{"formula": "Ag3CuSc2", "sg": "#99", "xc": "r²SCAN", "formation enthalpy [eV per atom]": -0.3}
{"formula": "Cr2Ta", "sg": "#194", "experimental value": "Cr2Ta (Fd-3m): formation enthalpy = -26.99 kJ/mol (298 K, heat capacity combined with earlier thermochemical measurements)", "xc": "r²SCAN", "formation enthalpy [eV per atom]": 0.1}
{"formula": "ordered Hf0.75Zr0.25", "sg": "#25", "xc": "r²SCAN", "formation enthalpy [eV per atom]": 0.0}
{"formula": "Al2AuBa", "sg": "#160", "xc": "r²SCAN", "formation enthalpy [eV per atom]": -0.5}
{"formula": "Ag4PdCa5", "sg": "#123", "xc": "r²SCAN", "formation enthalpy [eV per atom]": -0.4}
{"formula": "InGa4S7", "sg": "Pmn21", "xc": "r2SCAN+rVV10", "formation enthalpy [eV per atom]": -0.7}
{"formula": "Sr3IrZn", "sg": "Pmmn", "xc": "r²SCAN", "formation enthalpy [eV per atom]": -0.2}
{"formula": "Co3La4O10", "sg": "#14", "xc": "r2SCAN+U", "formation enthalpy [eV per atom]": -2.8}
{"formula": "Np2TlBr6", "sg": "#12", "xc": "r2SCAN+rVV10", "formation enthalpy [eV per atom]": -1.6}
{"formula": "Rh2Nb", "sg": "#62", "xc": "r²SCAN", "formation enthalpy [eV per atom]": -0.5}
{"formula": "ordered K0.5Li0.5BeF3", "sg": "#15", "xc": "r²SCAN", "formation enthalpy [eV per atom]": -3.4}
{"formula": "C13H13ClO5", "sg": "#5", "xc": "r2SCAN+rVV10", "formation enthalpy [eV per atom]": -0.4}
{"formula": "LiAgInF6", "sg": "P42nm", "xc": "r²SCAN", "formation enthalpy [eV per atom]": -2.4}
{"formula": "Co6Ti7", "sg": "#166", "xc": "r²SCAN", "formation enthalpy [eV per atom]": -0.2}
{"formula": "WSr2N3", "sg": "#2", "xc": "r²SCAN", "formation enthalpy [eV per atom]": -1.1}
{"formula": "AgMn4Ti5", "sg": "#123", "xc": "r²SCAN", "formation enthalpy [eV per atom]": -0.1}
{"formula": "GaScSi", "sg": "#63", "xc": "r²SCAN", "formation enthalpy [eV per atom]": -0.5}
{"formula": "NpLuBa2O6", "sg": "#225", "xc": "r2SCAN+U", "formation enthalpy [eV per atom]": -3.5}
{"formula": "Ba2Mg12Pt7", "sg": "P-6", "xc": "r²SCAN", "formation enthalpy [eV per atom]": -0.7}
{"formula": "Nb2Sc4Ge3C3", "sg": "#15", "xc": "r²SCAN", "formation enthalpy [eV per atom]": -0.8}
{"formula": "RhPdPt14", "sg": "Amm2", "xc": "r²SCAN", "formation enthalpy [eV per atom]": 0.0}
{"formula": "Ba3LaRuIrO9", "sg": "P63mc", "xc": "r²SCAN", "formation enthalpy [eV per atom]": -2.4}
{"formula": "Sn3Au4AgSr2", "sg": "#115", "xc": "r²SCAN", "formation enthalpy [eV per atom]": -0.6}
{"formula": "PmPbRbCl6", "sg": "#163", "xc": "r2SCAN+rVV10", "formation enthalpy [eV per atom]": -2.2}
{"formula": "C7H9FO3", "sg": "#19", "xc": "r2SCAN+rVV10", "formation enthalpy [eV per atom]": -0.5}
{"formula": "SnCrRbCl6", "sg": "#149", "xc": "r2SCAN+U+rVV10", "formation enthalpy [eV per atom]": -1.5}
{"formula": "TiNbMn2", "sg": "P4/mmm", "xc": "r²SCAN", "formation enthalpy [eV per atom]": -0.1}
{"formula": "AlAsBr6", "sg": "#12", "xc": "r2SCAN+rVV10", "formation enthalpy [eV per atom]": -0.9}
{"formula": "Mn4OF8", "sg": "Cc", "xc": "r2SCAN+U", "formation enthalpy [eV per atom]": -2.7}
{"formula": "Zn5Ir6Ti", "sg": "#65", "xc": "r²SCAN", "formation enthalpy [eV per atom]": -0.4}
{"formula": "InCu2Ba2", "sg": "#65", "xc": "r²SCAN", "formation enthalpy [eV per atom]": -0.2}
{"formula": "CuPt6Mn", "sg": "#123", "xc": "r²SCAN", "formation enthalpy [eV per atom]": -0.3}